Zr<sub>3</sub>O (space group P6<sub>3</sub>22), neutral C interstitial defect, calculated in a cell of 24 atoms / DFT-LDA / density of states within about 0.4 eV of the Fermi energy 0.706 states/eV per atom
ordered Zr<sub>3</sub>Co<sub>2</sub>Ge<sub>0.5</sub>Si<sub>2.5</sub> (space group Cm) / GGA-PBE / density of states within about 0.4 eV of the Fermi energy 0.761 states/eV per atom
ordered Co<sub>2</sub>Hf<sub>0.5</sub>Zr<sub>0.5</sub>Si<sub>2</sub> (space group P4/mmm) / PET-OMat-S (machine-learned potential) / stiffness matrix element C44 103.8 GPa / Hill-averaged Poisson ratio 0.267
ordered PbSe<sub>0.6</sub>Te<sub>0.4</sub>(110) surface (space group C2/m), film 8.3 angstroms in thickness / GGA-PBEsol / electron affinity χ 3.81 eV
CoCuSi2 (space group Pmc21), (010) surface, 11.5 Å film / DFT-LDA (remark: doubtful: it includes the strain energy of another functional's geometry) / surface energy 2.16 J/m2
In<sub>5</sub>AlP<sub>6</sub> (space group Pm), In-site Hg (site 2 of 5), sublattice concentration 1/10 / WC (remark: doubtful: it includes the strain energy of another functional's geometry) / energy of substitution 1.32 eV
tetragonal yttrium oxide chloride (space group P4/nmm), neutral vacancy on the O sublattice, 24-atom supercell, referenced to the pure elements / GGA-PBEsol (remark: doubtful: it includes the strain energy of another functional's geometry) / E<sub>f</sub> 6.67 eV
hcp copper, substitutional Zn impurity, 4.17% Zn doping, -1.2% biaxial strain in the (0001) plane / GGA-PBEsol (remark: doubtful: differences from other cells or methods may come from unequal k-meshes, smearings or other settings) / unit cell dimension c 4.201 Å / average nearest-neighbor distance at the 12-coordinate dopant site 2.535 Å / change in cell volume per atom 0.758 %
HfTaNbC<sub>3</sub>(110) surface (space group I4mm), film 4.5 angstroms in thickness / r2SCAN meta-GGA / avg. NN distance r<sub>NN</sub> 2.174 Å / slab thickness d between the centres of the outermost atoms 2.316 Å / minimum atomic pair distance r<sub>min</sub> 2.124 Å
rhombohedral diantimony triselenide, 2D sheet, 3 monolayers / HSE06 hybrid DFT / calculated E<sub>g</sub> (direct) 0.384 eV [expt.: bulk Sb2Se3 (orthorhombic, Pnma): smallest direct gap = 1.17 eV (298 K)]
La2AlGaO6 (space group C2/m) / GGA-PBE / calculated band-gap energy 3.93 eV
PdSe<sub>2</sub> (palladium diselenide) (space group Pbca), neutral vacancy on the Se sublattice, 24-atom simulation cell, Se-rich chemical potentials / PET-OMAD-S (machine-learned potential) (remark: doubtful: it includes the strain energy of another functional's geometry) / E<sub>f</sub> 1.29 eV
Ga<sub>6</sub>As<sub>3</sub>PN<sub>2</sub> (space group P1) / r2SCAN+rVV10 / electron band mass 0.11 mₑ
Ba<sub>3</sub>SrNb<sub>2</sub>O<sub>9</sub> (space group P-3m1), Ba-site La (12-fold site), sublattice concentration 1/6 / GGA-PBEsol / a-axis lattice constant 5.878 Å / unit cell dimension c 7.683 Å / average nearest-neighbor distance at the 12-coordinate dopant site 2.844 Å / change in cell volume per atom -1.220 %
W<sub>6</sub>C<sub>5</sub>(110) surface (space group C2/m), film 13.1 angstroms in thickness / GGA-PBEsol / electron work function 4.35 eV
In<sub>2</sub>AlAs<sub>3</sub>(11-20) surface (space group P3m1), film 8.5 angstroms in thickness / PBE+D3(BJ) / calculated band-gap energy 1.12 eV
Zr<sub>3</sub>CN<sub>2</sub> (space group I4/mmm) / GGA-PBE (remark: without LO-TO splitting) / highest optical phonon frequency at Γ 538 cm-1
ordered Sn<sub>0.5</sub>Ge<sub>0.5</sub>Se<sub>0.5</sub>Te<sub>0.5</sub>(11-20) surface (space group R3m), film 6.3 angstroms in thickness / GGA-PBEsol / E<sub>vac</sub> − E<sub>VBM</sub> 4.54 eV
ordered In<sub>0.25</sub>Ga<sub>0.75</sub>AlO<sub>3</sub> (space group R3) / MACE-MPA-0 (machine-learned potential) / enthalpy of formation -2.51 eV atom⁻¹
ordered MgSnSi<sub>0.5</sub>Ge<sub>0.5</sub>O<sub>5</sub> (space group Cm) / GGA-PBE / volume per atom 11.9 Å³/atom
TiSnSe4 (space group P2/m), sheet, 2 layers / PBE+D3(BJ) / avg. NN distance r<sub>NN</sub> 2.591 Å / height difference Δz between the highest and lowest atoms 9.200 Å / average layer spacing d<sub>avg</sub> 6.012 Å
CuAl (space group P4/mmm), (110) surface, 10.3 Å film / GGA-PBE / electron work function 4.51 eV
Li<sub>4</sub>WO<sub>4</sub>(101) surface (space group I4/m), film 8.8 angstroms in thickness / GGA-PBE / surface energy 0.35 J/m2
ScAl<sub>5</sub>N<sub>6</sub> (space group R3), neutral vacancy on the Al sublattice (site 2 of 3), calculated in a cell of 24 atoms / HSE06 hybrid DFT / calculated widest DOS gap near the Fermi level E<sub>F</sub> 2.435 eV / calculated highest occupied to lowest unoccupied eigenvalue gap 0.000 eV / total magnetic moment per cell 3 μB / largest atomic spin magnetic moment 0.556 μB
ordered Ba<sub>0.5</sub>Sr<sub>0.5</sub>TiO<sub>3</sub> (space group P4/mmm) / GGA-PBE / volume per atom 12.7 Å³/atom
C54 TiGe2 (space group Fddd) / MACE-MPA-0 (machine-learned potential) / volume per atom 16.0 Å³/atom [expt.: volume = 15.97 Å³/atom (diffraction)]
SrPtSi (space group P2<sub>1</sub>3), Sr-site K, sublattice concentration 1/8 / GGA-PBEsol / a-axis lattice constant 6.483 Å / average nearest-neighbor distance at the 20-coordinate dopant site 3.638 Å / change in cell volume per atom 0.512 %
ordered GeS<sub>0.5</sub>Se<sub>0.25</sub>Te<sub>0.25</sub> (space group Cm) / PET-OMat-S (machine-learned potential) (remark: doubtful: it relaxed to a cell whose proportions differ from the given one's by over 8%) / frequency of the lowest Γ-point optical mode (negative values denote imaginary frequencies) 51.99 cm-1
Mn2Fe3Co3 (space group R-3m) / PET-OMat-S (machine-learned potential) / stiffness matrix element C44 76.94 GPa / maximum phonon frequency at Γ (simulation cell) 308.3 cm-1 / mixing energy relative to MnFe<sub>3</sub> and MnCo<sub>3</sub> in the R-3m structure -42.84 meV per atom / Hill-averaged Poisson ratio 0.275 / isotropic aggregate V<sub>P</sub> 5.778 km s⁻¹ / shear sound speed (polycrystalline) 3.220 km s⁻¹
C (carbon), substitutional P impurity in a sheet, 3.12% P substitution / GGA-PBEsol / total magnetic moment per cell 1 μB / largest atomic spin magnetic moment 0.052 μB
SrHBr (strontium hydride bromide) (space group P4/nmm), neutral vacancy on the Br sublattice, 24-atom supercell, referenced to the pure elements / AM05 (remark: doubtful: it includes the strain energy of another functional's geometry) / E<sub>f</sub> 4.42 eV
CdHg<sub>2</sub>Te<sub>3</sub>, (010) thin film, ~14 Å thick ({110} of the parent cubic lattice) / GGA-PBEsol / electron affinity χ 4.43 eV